Compound  Symmetry  System  Theory  Result  expt.
Zr3BeC3  R3m  wavelength: 633, thickness: 10  DFT (PBE)  minimum principal-axis plasma energy ħω_p,min 3.27 eV; spectral reflectance at 633 nm 48 %; −ε_1/ε_2 at 633 nm 0.00; color coordinate L* 72; a* value 5; CIELAB b* 2  -
spinel MgRh2O4  No. 227  temperature: 300, grain: 20, mass of: Mg, mass: 65.4  Boltzmann equation in r2SCAN, with Mg's mass set to 65.4  relative coherence contribution to the lattice thermal conductivity at 300 K (BTE, r2SCAN, one element's mass changed) 1 %; four-phonon contribution to the total scattering rate of heat-carrying phonons at 300 K with one element's mass modified (BTE, r2SCAN) 4 %; mean free path Λ_50 at which the normalized cumulative κ_lat reaches 0.5 (r²SCAN BTE, one element's mass modified, T = 300 K) 157.0 nm; orientationally averaged lattice thermal conductivity κ_lat with boundary scattering in 20 nm grains and the mass of one element changed (r²SCAN-BTE, T = 300 K) 9.61 W/m·K  -
AuI  I41/amd  -  r2SCAN+rVV10  V/N 34.1 Å³/atom  AuI (P42/ncm): volume 32.48 Å³/atom (diffraction)
Mg9Se8I2  No. 164  -  DD-RSH-CAM with spin-orbit coupling  computed difference between the lowest direct and fundamental band gaps (E_dir − E_g) in DD-RSH-CAM 0.03 eV  -